Computed values

Formula; Symmetry; Case; Functional; Remark; Result; observed
hexagonal AgLi2CuS2; #187; at 8 gigapascals; PBEsol; -; "lattice constant a 4.011 Å; lattice constant c 5.892 Å; density 5.045 g/cm³; mean distance to the nearest neighbour 2.454 Å; shortest distance from Ag to its first shell of neighbours 2.316 Å; longest distance from Ag to its first shell of neighbours 2.316 Å"; -
Ba4ScSbTa2O12; P4/mmm; -; PBEsol; -; "lattice constant a 5.837 Å; lattice constant c 8.373 Å; density 7.391 g/cm³; mean distance to the nearest neighbour 2.180 Å; shortest distance from Sc to its first shell of neighbours 2.009 Å; longest distance from Sc to its first shell of neighbours 2.227 Å"; -
MgZnO2; R-3m; -0.75% biaxial strain in the (0001) plane; PBE; -; "lattice constant a 3.019 Å; lattice constant c 14.88 Å; density 5.162 g/cm³; mean distance to the nearest neighbour 2.127 Å; shortest distance from Mg to its first shell of neighbours 2.115 Å; longest distance from Mg to its first shell of neighbours 2.115 Å"; -
rhombohedral Eu14Ga3As9P3; #146; -; PBE+U; -; "lattice constant a 12.82 Å; lattice constant c 16.99 Å"; -
NbWS3Se; P3m1; +1% biaxial strain in the (0001) plane; PBE+D3(BJ); -; "lattice constant a 3.282 Å; lattice constant c 12.16 Å; density 6.617 g/cm³; mean distance to the nearest neighbour 2.462 Å; shortest distance from S to its first shell of neighbours 2.435 Å; longest distance from S to its first shell of neighbours 2.444 Å"; -
InAlAsSb; Pmm2; -; PBEsol; -; "lattice constant a 4.300 Å; lattice constant b 4.342 Å; lattice constant c 6.106 Å; density 4.930 g/cm³; mean distance to the nearest neighbour 2.584 Å; shortest distance from In to its first shell of neighbours 2.654 Å"; -
CdZnO2; P3m1; at 20 GPa; PBEsol; -; "lattice constant a 3.163 Å; lattice constant c 5.600 Å; density 7.180 g/cm³; mean distance to the nearest neighbour 1.931 Å; shortest distance from Zn to its first shell of neighbours 1.856 Å; longest distance from Zn to its first shell of neighbours 1.928 Å"; -
trigonal HgZn2S3; #156; -; r2SCAN; -; "lattice constant a 3.908 Å; lattice constant c 19.59 Å; density 5.480 g/cm³; mean distance to the nearest neighbour 2.377 Å; shortest distance from S to its first shell of neighbours 2.317 Å; longest distance from S to its first shell of neighbours 2.530 Å"; -
orthorhombic TaVWN3; #38; at 3 gigapascals; r2SCAN; -; "lattice constant a 2.801 Å; lattice constant b 2.854 Å; lattice constant c 14.76 Å; density 12.88 g/cm³; mean distance to the nearest neighbour 2.146 Å; shortest distance from Ta to its first shell of neighbours 2.153 Å"; -
monoclinic SnSiO4; #3; -; PBEsol; -; "lattice constant a 5.752 Å; lattice constant b 4.985 Å; lattice constant c 9.320 Å; density 3.931 g/cm³; mean distance to the nearest neighbour 1.716 Å; β of the conventional cell 91.77 °"; -
orthorhombic plumbous fluoride; -; +1.2% isotropic strain within the (001) plane; PBEsol; -; "lattice constant a 6.468 Å; lattice constant b 3.903 Å; lattice constant c 7.568 Å; density 8.523 g/cm³; mean distance to the nearest neighbour 2.423 Å; shortest distance from F to its first shell of neighbours 2.407 Å"; "PbF2 (Pnma): a = 6.44, b = 3.899, c = 7.651 Å (diffraction, on the paper's own axes); unstrained PbF2 (orthorhombic, Pnma): density = 8.44 g/cm³ (298 K)"
tetragonal Cd3ZnS2Se2; #139; -; PBE; -; "lattice constant a 5.536 Å; lattice constant c 11.11 Å; density 6.090 g/cm³; mean distance to the nearest neighbour 2.692 Å"; -
trigonal ScInAlN3; #156; -; PBE; -; "lattice constant a 3.143 Å; lattice constant c 15.44 Å; density 5.751 g/cm³; mean distance to the nearest neighbour 2.191 Å; shortest distance from In to its first shell of neighbours 2.296 Å; longest distance from In to its first shell of neighbours 2.330 Å"; -
MoReS4; -; sheet; PBE; -; "lattice constant a 3.136 Å; lattice constant b 5.558 Å; mean distance to the nearest neighbour 2.396 Å; height between the outermost atoms 3.277 Å; shortest distance from Mo to its first shell of neighbours 2.408 Å; longest distance from Mo to its first shell of neighbours 2.466 Å"; -
trigonal Co2NiSi6; #164; -; PBE; -; "lattice constant a 3.791 Å; lattice constant c 9.350 Å; density 4.923 g/cm³; mean distance to the nearest neighbour 2.304 Å"; -
rhombohedral In4PAs2Sb; #160; -2.25% isotropic strain within the (0001) plane; PBE; -; "lattice constant a 4.313 Å; lattice constant c 43.93 Å; density 5.363 g/cm³; mean distance to the nearest neighbour 2.644 Å; shortest distance from P to its first shell of neighbours 2.570 Å; longest distance from P to its first shell of neighbours 2.618 Å"; -
orthorhombic Ag4Cu3In3; #38; -; PBEsol; -; "lattice constant a 4.475 Å; lattice constant b 2.945 Å; lattice constant c 26.00 Å; density 9.370 g/cm³; mean distance to the nearest neighbour 2.746 Å; shortest distance from In to its first shell of neighbours 2.691 Å"; -
orthorhombic CaCdS2O8; #38; -; PBEsol; -; "lattice constant a 6.929 Å; lattice constant b 6.901 Å; lattice constant c 6.214 Å; density 3.851 g/cm³; mean distance to the nearest neighbour 1.621 Å"; -
hexagonal HfTiB4; #191; [0001] axis strained uniaxially by +2.4%; r2SCAN; -; "lattice constant a 3.072 Å; lattice constant c 6.870 Å; density 7.976 g/cm³; mean distance to the nearest neighbour 2.005 Å; shortest distance from B to its first shell of neighbours 1.773 Å; longest distance from B to its first shell of neighbours 1.773 Å"; -
monoclinic SnGe3Se4; #6; -; rev-vdW-DF2; doubtful; "lattice constant a 4.437 Å; shortest distance from Sn to its first shell of neighbours 2.787 Å"; -
cubic elemental tin; #221; starting from the Pm-3m structure; r2SCAN; -; "lattice constant a 3.058 Å; density 6.893 g/cm³; mean distance to the nearest neighbour 3.058 Å; shortest distance from Sn to another atom 3.058 Å"; Sn (β (white), I41/amd): density = 7.31 g/cm³ (293 K)
rhombohedral AuInSSe; #160; at 6 gigapascals; PBE; -; "lattice constant a 3.863 Å; lattice constant c 18.57 Å; density 8.775 g/cm³; mean distance to the nearest neighbour 2.686 Å; shortest distance from In to its first shell of neighbours 2.689 Å; longest distance from In to its first shell of neighbours 2.787 Å"; -
monoclinic V2Mn2O5F7; #5; -; PBE+U; -; "lattice constant a 9.281 Å; lattice constant b 5.207 Å; lattice constant c 8.929 Å; β of the conventional cell 108.8 °"; -
beta-brass (CuZn); #221; at 10 gigapascals; PBE; -; "lattice constant a 2.890 Å; density 8.866 g/cm³; mean distance to the nearest neighbour 2.503 Å; shortest distance from Zn to its first shell of neighbours 2.503 Å; longest distance from Zn to its first shell of neighbours 2.503 Å; change in volume -6.813 %"; "CuZn (zhanghengite, Pm-3m) at ambient pressure: density = 8.32 g/cm³ (calculated from X-ray cell); CuZn (β' (β-brass), CsCl type, Pm-3m) at ambient pressure: a = 2.95 Å (298 K)"